Simulation summary

formula, symmetry, theory, result, observed
F1 H1 O3 Sc2, "Pm, no. 6", "r2SCAN, static, by perturbation theory", powder average of the second-order non-linear coefficient d at zero frequency 4.75 pm/V; max. static d_eff (all polarizations parallel) 6.88 pm/V, -
B2 K1 O6 Ta1, "R3̄, no. 148", r2SCAN, calculated minimum direct band gap 3.98 eV, -
tetragonal Ba₂YCu₃O₆, -, r2SCAN+rVV10, mean atomic volume 14.5 Å^3/atom, volume = 14.75 Å³/atom (diffraction)
Cs2 Hg3 S8 Sn2, "P1̄, no. 2", r2SCAN+rVV10, magnetic moment per atom 0.00 Bohr magnetons per atom, -
Cu1 Sb1 Te2, "P6₃mc, no. 186", r2SCAN, electron effective mass 0.14 mₑ, -
sudburyite (PdSb), P63/mmc, "phonons alone in PBEsol, at 300 K", electron mean free path at room temperature 7.7 nm, -
NdRuSi3, I4mm, "PBEsol, Reuss's bound at 300 K", Reuss-averaged bulk modulus at room temperature (PBEsol) 125 GPa, -
Al1 O3 Sb1, "P3̄1m, no. 162", r2SCAN+D4, mean atomic volume 17.7 Å^3/atom, -